Formula	Symmetry	System	Functional	Remark	Volume [Å^3/atom]	lab value
CaF2-type NiSi2	-	-	GFN1-xTB (tight binding)	-	15.0	volume = 13.17 Å³/atom (diffraction)
MgV2O6	C2/m	-	HSE06	-	13.2	volume = 11.28 Å³/atom (diffraction)
BaSrMgMoO6	#216	at a pressure of 20 GPa	r²SCAN	-	11.5	-
RuNi2Ge3	P4/mmm	-	SevenNet-0 (machine-learned potential)	-	13.6	-
Zr2IrNi3	R-3m	-	SevenNet-0 (machine-learned potential)	-	14.7	-
ZrVS4	#10	-	rVV10	-	20.4	-
PbGeSi2O8	#71	-	HSE06	-	9.6	-
VMoSiGe	#25	-	HSE06	doubtful: it relaxed to a cell whose proportions differ from the given one's by over 8%	14.4	-